1. L12 scandium trialuminide: optB88-vdW second-order elastic constant C33 177 GPa, second-order elastic constant C44 64.0 GPa, second-order elastic constant C66 64.0 GPa
2. calcium fluoride (CaF2) [Fm-3m]: PBEsol second-order elastic constant C33 166 GPa, second-order elastic constant C44 32.9 GPa, second-order elastic constant C66 32.9 GPa [experiment: C44 33.8 GPa (298 K, ultrasonic pulse superposition), C66 33.8 GPa (fluorite, single crystal)]